{"formula": "CsCu₂Br₃", "sg": "Cmcm", "case": "at the lattice parameters of CsCu₂I₃", "experiment": "unstrained CsCu2Br3 (Cmcm): optical gap 3.89 eV (powder, photoluminescence excitation peak at room temperature)", "xc": "DFT-HSE06", "calculated band gap [eV]": 2.97}
{"formula": "BaMnS₃", "sg": "P6₃/mmc", "case": "AFM stacking of FM (0001) layers", "xc": "DFT-PBEsol", "calculated smallest direct gap [eV]": 0.218}
{"formula": "BaPbTi2O6", "sg": "I4mm", "case": "-0.8% biaxial strain in the (001) plane", "xc": "DFT-PBEsol", "volume [Å³/atom]": 12.7}
{"formula": "Y3In5N8", "sg": "Cmm2", "case": "-2.4% biaxial strain in the (001) plane", "xc": "DFT (LDA)", "mean electron effective mass [m_e]": 0.19}
{"formula": "Pb₃SnS₄", "sg": "P4/mmm", "case": "biaxially strained by +1.6% in the (110) plane", "xc": "LAK", "volume [Å³/atom]": 28.4}
{"formula": "ordered Hf₀.₅Ti₀.₅O₂", "sg": "I4̄m2", "case": "P = 10 GPa", "xc": "DFT (LDA)", "remark": "doubtful", "lowest optical phonon at the zone centre (negative if imaginary) [cm⁻¹]": 95.28}
{"formula": "Pd₉In₂Sn", "sg": "P3̄m1", "case": "at the lattice parameters of Ag₉In₂Sn", "xc": "DFT-r2SCAN", "mean distance to the nearest neighbour [Å]": 2.945, "mean distance from the Pd site to its 12 nearest neighbours [Å]": 2.971}
{"formula": "W₃ZrO₈", "sg": "P2/m", "xc": "DFT-PBE", "density [g/cm³]": 9.070, "mean distance to the nearest neighbour [Å]": 1.992, "lattice constant a [Å]": 5.006, "lattice constant b [Å]": 2.807, "lattice constant c [Å]": 10.04, "β of the conventional cell [°]": 90.49}
{"formula": "RuPtGeSi", "sg": "P2₁", "case": "biaxially strained by -2.25% in the (010) plane", "xc": "DFT-PBE", "volume [Å³/atom]": 14.2}
{"formula": "Ca₂TiSiO₆", "sg": "P4/mmm", "case": "uniaxially strained by +1% along [110]", "xc": "SevenNet-l3i5+D3(BJ) (machine-learned potential)", "energy relative to the unstrained cell [meV/atom]": 0.936, "uniaxial stress, positive in tension [GPa]": 2.879}
{"formula": "Hf₂VTiSi₄", "sg": "Pm", "xc": "DFT-PBEsol", "density [g/cm³]": 7.710, "mean distance to the nearest neighbour [Å]": 2.496, "lattice constant a [Å]": 5.055, "lattice constant b [Å]": 3.679, "lattice constant c [Å]": 6.579, "β of the conventional cell [°]": 90.62}
{"formula": "Cu₃Al₅", "sg": "Pmm2", "case": "uniaxially strained by -2.25% along [001]", "xc": "DFT-PBE", "longest distance from Cu to its first shell of neighbours [Å]": 2.897, "mean transverse strain [%]": 0.983}
{"formula": "SrGaAlTe4", "sg": "I222", "xc": "MACE-MPA-0 (machine-learned potential)", "bulk modulus [GPa]": 24}
{"formula": "SrTi₂SnO₆", "sg": "Fm3̄m", "case": "at the lattice parameters of BaTi₂SnO₆", "xc": "DFT-PBEsol", "mean distance to the nearest neighbour [Å]": 2.131, "mean distance from the Sr site to its 12 nearest neighbours [Å]": 2.783}
{"formula": "YHfRu₂", "sg": "P4/mmm", "case": "under biaxial strain of -3.6% in the (001) plane, other dimensions fixed", "xc": "DFT-PBEsol", "density of states within about 0.2 eV of the Fermi level [states/eV per atom]": 0.380, "mean Fermi velocity [10⁵ m/s]": 7.265}
{"formula": "HfSnO₄", "sg": "P2₁/c", "xc": "DFT-PBEsol", "energy relative to the P-4m2 structure [meV/atom]": -39.28}